Computed values

Ti5Al2C3 [R-3m] (+3% biaxial strain in the (0001) plane) was studied in r2SCAN, where its V/N equals 13.8 Å^3/atom.
Within Stillinger-Weber (force field), trigonal ordered HgSe₀.₅Te₀.₅ [P3m1, #156] is found to have a V/N of 30.8 Å^3/atom.
hexagonal ordered Cd₀.₅Zn₀.₅S [P6₃mc, #186] (+1% (101̄0) biaxial strain) was studied in Stillinger-Weber (force field), where its V/N equals 22.4 Å^3/atom.
ilmenite CdSnO₃ (uniaxial strain ∥ [0001]: +2.4%) was studied in PET-OMAD-S+D3(BJ) (machine-learned potential), where its V/N equals 12.9 Å^3/atom.
GaAl3O6 [Pm] was studied in PBEsol, where its V/N equals 9.5 Å^3/atom.
HfZr2V2N5 [R-3m] was studied in PBEsol, where its V/N equals 10.4 Å^3/atom.
cubic ordered Sn₀.₃₇₅Si₀.₁₂₅Ge₀.₅ [P4̄3m, #215] was studied in PBEsol, where its V/N equals 26.6 Å^3/atom.
orthorhombic magnesium hafnium oxide (Mg₃Hf₂O₇) [Cmc2₁, #36] was studied in MACE-MPA-0 (machine-learned potential), where its V/N equals 11.6 Å^3/atom.
tetragonal lithium silver selenide (LiAgSe) [P4/nmm, #129] (+1% (001) biaxial strain) was studied in MACE-MPA-0 (machine-learned potential), where its V/N equals 18.6 Å^3/atom.
In the lab, unstrained AuBr (P42/ncm) shows a volume of 28.02 Å³/atom (diffraction). Within PBE+D3(BJ), tetragonal gold bromide (AuBr) [P4₂/ncm, #138] (-0.8% (001) biaxial strain) is found to have a V/N of 27.1 Å^3/atom.
Within PBE, tetragonal In₆Sb₅Bi [P4̄m2, #115] is found to have a V/N of 37.1 Å^3/atom.
orthorhombic ordered WGe₀.₅Si₁.₅ [Amm2, #38] (+0.8% (001) biaxial strain) was studied in PBEsol, where its V/N equals 13.9 Å^3/atom.
When unstrained FeSi2 (P4/mmm) is measured, the volume is 12.88 Å³/atom (diffraction). alpha-FeSi₂ (uniaxial strain ∥ [100]: -1.5%) was studied in LAK, where its V/N equals 12.2 Å^3/atom.
Measurements on GaN (P63mc) find a volume of 11.52 Å³/atom (diffraction). zincblende GaN [F4̄3m, #216] was studied in vdW-DF-cx, where its V/N equals 11.7 Å^3/atom.
When AgCl (Fm-3m) is measured, the volume is 21.33 Å³/atom (diffraction). NaCl-type AgCl was studied in PBE, where its V/N equals 22.4 Å^3/atom.
Within PBE+D3(BJ), cubic Mg-Ag-Zn compound MgAgZn₂ [Fm3̄m, #225] (pressurized to 4 GPa) is found to have a V/N of 15.4 Å^3/atom.
Co4GeSi3 [R3] (-1.2% biaxial strain in the (10-10) plane) was studied in MACE-MPA-0 (machine-learned potential), where its V/N equals 11.0 Å^3/atom.
trigonal Co-Pd compound CoPd [P3m1, #156] (uniaxial strain ∥ [0001]: -2.4%) was studied in PBE, where its V/N equals 13.2 Å^3/atom.
Within PBEsol, tetragonal barium yttrium copper oxide (Ba₂YCu₃O₈) [P4/mmm, #123] (+2% (001) biaxial strain) is found to have a V/N of 12.4 Å^3/atom.
Within MACE-MPA-0+D3(BJ) (machine-learned potential), rhombohedral Sb₂SSeTe [R3m, #160] is found to have a V/N of 26.6 Å^3/atom.
As measured, unstrained CdS (P63mc) has a volume of 25.12 Å³/atom (diffraction). Within Stillinger-Weber (force field), hexagonal CdS (-0.75% (0001) biaxial strain) is found to have a V/N of 24.6 Å^3/atom.
Within PET-OMat-S (machine-learned potential), hexagonal Ca-Mg-Y compound CaMg₄Y [P6̄m2, #187] (+1.6% (0001) biaxial strain) is found to have a V/N of 27.5 Å^3/atom.
Within PBE, tetragonal Mn-Fe-Pd compound MnFe₂Pd₃ [P4/mmm, #123] is found to have a V/N of 14.3 Å^3/atom.
As measured, Ga2O3 (C2/m) has a volume of 10.44 Å³/atom (273 K, diffraction). alpha-Ga₂O₃ was studied in PET-MAD-S 1.6 (machine-learned potential), where its V/N equals 9.7 Å^3/atom.